First-principles data

We ran optB86b-vdW on cristobalite-type BAsO4 and found that its volume is 11.4 Å³/atom. Experiment gives BAsO4 (I-4) a volume of 11.26 Å³/atom (diffraction).